| Formula | Space group | System | Theory | Remark | Result | experiment |
|---|---|---|---|---|---|---|
| In2SSe | #186 | two-dimensional structure, layer number N = 1 | PW91 | doubtful: it includes the strain energy of another functional's geometry | enthalpy of formation -0.53 eV atom⁻¹ | - |
| Ge2NiRu(010) slab | #31 | 5.7 Å thick film | SevenNet-l3i5 (machine-learned potential) | - | E_surf 1.71 J/m^2 | - |
| Al2Cu3 | - | (001) slab, film thickness ca. 10 Å, Miller indices {103} in the underlying tetragonal lattice, Co substitution at the outermost Al positions | DFT (PBEsol) | - | spin polarization near the Fermi level -52.46 %; maximum atom-resolved spin moment 1.151 Bohr magnetons | - |
| Ga4Al2As5P | P1 | - | PBEsol+D3 | - | volume 22.2 Å³/atom | - |
| Ir | - | - | DFT (PBEsol) | - | electronic DOS in a window of about ±0.4 eV centered on the Fermi energy 0.948 states/eV per atom; arithmetic mean of the Voigt and Reuss shear moduli 243.4 GPa; VRH-averaged elastic modulus E 604.8 GPa; c11 651.8 GPa; c12 260.9 GPa; c44 281.9 GPa | shear modulus 210 GPa (fcc, 298 K, annealed), Young's modulus 520 GPa (fcc), C11 580 GPa (single crystal, 300 K), C12 242 GPa (single crystal, 300 K), C44 270 GPa (0 K) |
| AlGa2In3N6 | #8 | Si substituting for Ga (site 1 of 2), 1 in every 6 substituted | MACE-MPA-0 (machine-learned potential) | - | substitution energy E_sub -1.32 eV | - |
| SSeZn2(010) slab | #8 | 3.9 Å thick film | DFT (PBEsol) | - | E_surf 0.35 J/m^2 | - |
| hexagonal graphite (C) | - | - | rev-vdW-DF2 | - | a 2.465 angstrom; c lattice constant 6.603 angstrom; mass density 2.296 g/cm^3; average distance from each atom to its closest neighbor 1.423 angstrom; average interlayer distance d 3.302 angstrom | a = 2.47, c = 6.724 Å (2H graphite, X-ray powder diffraction), density 3.51 g/cm³ (lonsdaleite) |
| Mg3O5Zn2(010) slab | #71 | 6.4 Å thick film | PBE+D3(BJ) | - | ionization potential (IP) 5.18 eV | - |
| Bi2GeTe4 | #166 | - | rev-vdW-DF2 | - | volume 32.5 Å³/atom | volume 29.61 Å³/atom (diffraction) |
| rock-salt YN | Fm-3m | (110) surface, 6.9 Å film | DFT (PBE) | - | ionization potential (IP) 2.86 eV | - |
| Ge2Sn | #164 | - | DFT (PBEsol) | - | a 4.223 angstrom; c lattice constant 10.36 angstrom; mass density 5.478 g/cm^3; average distance from each atom to its closest neighbor 2.513 angstrom; minimum pair distance r_min (H atoms omitted) 2.464 angstrom | - |